| Compound | System | Theory | Theoretical VBM–CBM gap [eV] | expt. |
|---|---|---|---|---|
| D022 VPt$_3$ | - | LDA+SOC | 0.00 | - |
| face-centered cubic Ag | under uniaxial strain of +2% in the [110] direction | PBEsol | 0.00 | unstrained Ag (Fm-3m): band gap = 0 eV (a metal, no gap) |